Simulation summary

Within DFT-HSE06, cubic AlCo2O4 (Fd-3m, cubic) is found to have a total magnetic moment per atom of 1.00 μB/atom. cubic CrO6Pb2Re (Fm-3m, cubic) was studied in DFT-r2SCAN, where its total magnetic moment per atom equals 0.34 μB/atom. Co2NiPt (I4/mmm) was studied in DFT-PBE, where its total magnetic moment per atom equals 1.19 μB/atom. Within DFT (LDA), monoclinic Co2Fe3Ni (P2/m, monoclinic) (-1% biaxial strain in the (100) plane) is found to have a total magnetic moment per atom of 2.04 μB/atom. Within DFT-PBEsol, trigonal CdCoMgO3 (P3m1, trigonal) is found to have a total magnetic moment per atom of 0.51 μB/atom. In experiments on unstrained Fe0.25Co0.25Ni0.25Pd0.25 (alloy, Fm-3m), the saturation moment per atom is 1.458 μB (50 K, isothermal magnetization curve). Within DFT-PBEsol, orthorhombic CoFeNiPd (Pmmm, orthorhombic) (-1.5% uniaxial strain along [010]) is found to have a total magnetic moment per atom of 1.41 μB/atom. Within PBE+U, orthorhombic Co2Mg4O7 (Cmc2_1, orthorhombic) is found to have a total magnetic moment per atom of 0.00 μB/atom. Within DFT-r2SCAN, Ru2FeV (Fm-3m) is found to have a total magnetic moment per atom of 1.17 μB/atom. LiMnSn2F11 (C2/m) was studied in DFT-r2SCAN, where its total magnetic moment per atom equals 0.33 μB/atom. rhombohedral BiFe2O6Sn (R3, rhombohedral) was studied in DFT-r2SCAN, where its total magnetic moment per atom equals 0.07 μB/atom. Within DFT-PBEsol, vanadium(IV) oxide(R) (+2.4% biaxial strain in the (001) plane, other dimensions held) is found to have a total magnetic moment per atom of 0.33 μB/atom. As measured, Fe0.5Ni0.5 (alloy, Fm-3m) has a saturation moment per atom of 1.65 μB (magnetisation). tetrataenite (FeNi) was studied in DFT-PBE, where its total magnetic moment per atom equals 1.64 μB/atom. Measurements on Ni0.75Pd0.25 (alloy, Fm-3m) find a saturation moment per atom of 0.59 μB. orthorhombic Ni3Pd (Pmmm, orthorhombic) was studied in DFT-PBE, where its total magnetic moment per atom equals 0.58 μB/atom. Experimentally, BaFeO3 (Pm-3m) has a saturation moment per atom of 0.7 μB (cubic perovskite, powder, in a saturating field, magnetisation). Within PW91, cubic BaFeO3 (Pm-3m) is found to have a total magnetic moment per atom of 0.71 μB/atom. Within DFT-PBEsol, Fe2AsSb (Amm2) is found to have a total magnetic moment per atom of 0.51 μB/atom. Heusler TiCo2Mn (Fm-3m) was studied in DFT-PBE, where its total magnetic moment per atom equals 1.23 μB/atom.